Formula, Symmetry, Case, Theory, Remark, Volume [Å³ per atom], experiment
AlYO3, P3m1, +2% biaxial strain in the (0001) plane, DFT-PBEsol, -, 11.9, unstrained AlYO3 (P63/mmc): volume = 12.34 Å³/atom (diffraction)
WSeTe, P6̄m2, +2% (0001) biaxial strain, rev-vdW-DF2, -, 23.6, -
Mn₂STe, P3m1, -, MACE-MPA-0 (machine-learned potential), -, 20.1, -
Sn6SiC5, Cm, -, DFT-PBEsol, -, 18.1, -
Sr2Zr2OSe5, Amm2, at 1.5 GPa, SevenNet-l3i5+D3(BJ) (machine-learned potential), -, 24.4, -
TaSiCSn, P3m1, -, rev-vdW-DF2, -, 16.6, -
SrSnO3, Imma, -, DFT-PBEsol, -, 13.3, SrSnO3 (Pnma): volume = 13.07 Å³/atom (diffraction)
Ta₂O₅ (tantalum(V) oxide), Pmm2, -1% [100] uniaxial strain, MACE-MPA-0 (machine-learned potential), -, 12.7, unstrained Ta2O5 (Pmmm): volume = 12.73 Å³/atom (diffraction)
FeGe2, Fmmm, -, DFT-PBEsol, -, 13.8, -
CuF₂ (cupric fluoride), Pbca, -, r²SCAN+D3(BJ), -, 10.8, CuF2 (P21/c): volume = 11.45 Å³/atom (diffraction)
2H ε-gallium(II) selenide, -, -, revPBE+D3, -, 25.6, volume = 24.14 Å³/atom (diffraction)
theta-aluminium oxide, -, +3% (001) biaxial strain, rigid-ion Morse (force field), -, 9.3, unstrained Al2O3 (C2/m): volume = 9.37 Å³/atom (diffraction)
HgO (mercury oxide), P6₃mc, -, revPBE, -, 18.7, HgO (Imm2): volume = 16.13 Å³/atom (diffraction)
NbTi, Cmmm, +2% (010) biaxial strain, PET-MAD-S 1.6 (machine-learned potential), doubtful: it relaxed to a cell whose proportions differ from the given one's by over 8%, 17.9, -
Sn₃Ag₁₁NiSb, Pm, -2% (100) biaxial strain, MACE-MPA-0 (machine-learned potential), -, 18.8, -
Ti₃HfSe₈, I4̄2m, -, DFT-PBEsol, -, 21.5, -
In₄PAsSb₂, R3m, -, SevenNet-l3i5 (machine-learned potential), -, 32.3, -
Cu2NiI6O18, P-1, -, PBE+U, -, 19.1, -
Mo₃WC₄, P6₃/mmc, -2.4% (0001) biaxial strain, PET-OMAD-S (machine-learned potential), -, 9.9, -
Ga4Al2N5As, P3m1, -, DFT-PBE, -, 13.7, -
Li12Mn4SO11, Amm2, -, PET-OMat-S (machine-learned potential), not the ground state, 11.1, -
PtSi, P213, -, PET-OMat-S (machine-learned potential), -, 15.4, PtSi (Pnma): volume = 14.79 Å³/atom (diffraction)
PbSiAs₂, R3m, -, SCAN, -, 27.1, -
TiScO₃, Pm3̄m, pressure: 4 GPa, DFT (LDA), -, 10.5, -